DFT results

ordered In0.5Al0.5P (space group No. 115) by PBEsol+SOC => computed bandgap 1.45 eV [experiment: In0.5Al0.5P (zincblende random alloy, F-43m): smallest direct gap = 2.6 eV (film, low-temperature optical absorption)]
In2SeS, sheet, two layers, parallel, Se over a hollow by HSE06@PBE => computed bandgap 1.80 eV
ordered FeTe0.5Se0.5S (space group No. 6), (2+2) SL by PBE => computed bandgap 0.36 eV
InS (indium monosulfide), nanosheet, 2L, θ = 180°, S atop In by revPBE => computed bandgap 1.46 eV
ordered GeS0.5Te0.25Se0.25 (space group No. 6), (1+1) SL by GW (G0W0 from PBE) => computed bandgap 0.20 eV
BN (boron nitride), nanosheet, parallel bilayer, N-on-N stacking by HSE06 (remark: doubtful: the step to a band edge, which was taken from another method's bands, may not hold here) => computed bandgap 5.45 eV
ordered CsPbBr1.5Cl1.5 (space group No. 166), (2+2) SL by PBE+D3(BJ) => computed bandgap 1.73 eV [experiment: CsPbBr1.5Cl1.5 (alloy, Pnma): band gap = 2.72 eV]
Sn2ZrRuO6 (space group No. 160) by PBE => computed bandgap 0.00 eV
LiScSe2 (space group No. 187) by HSE06 => computed bandgap 1.53 eV
Mn2Fe2CoNi (space group No. 99), (2+2) SL by PBEsol => computed bandgap 0.00 eV
Mg2ZnCdHg2Te6 (space group No. 25), (1+1) SL by PBEsol => computed bandgap 0.62 eV
ordered Mg0.5Zn0.5Te (space group No. 115) by GW (G0W0 from PBEsol) => computed bandgap 2.56 eV